Bulk modulus: calculated and measured

montroydite (HgO) (Pnma): calculated: r2SCAN+D4 46 GPa; rev-vdW-DF2 42 GPa; r²SCAN 41 GPa; r2SCAN+rVV10 52 GPa | expt.: 44 GPa
CdCl2-type NiCl2 (R-3m): calculated: rev-vdW-DF2 31.9 GPa; r2SCAN+U 21 GPa; rVV10 32.47 GPa; r2SCAN+U+rVV10 31 GPa; LDA 39.99 GPa | expt.: 25.3 GPa
tetragonal MgF2: calculated: LDA 112 GPa; RPA, on the r2SCAN structure 102 GPa; PBEsol 99.67 GPa; PBE0 100.5 GPa; r²SCAN 105 GPa | expt.: 101.6 GPa (rutile, isothermal, converted from adiabatic, ultrasonic)
Ce2IrIn8 (P4/mmm): calculated: PBE 64 GPa; r²SCAN 68.7 GPa | expt.: 69.4 GPa (tetragonal Ho2CoGa8 type, powder, 295 K, high-pressure x-ray diffraction)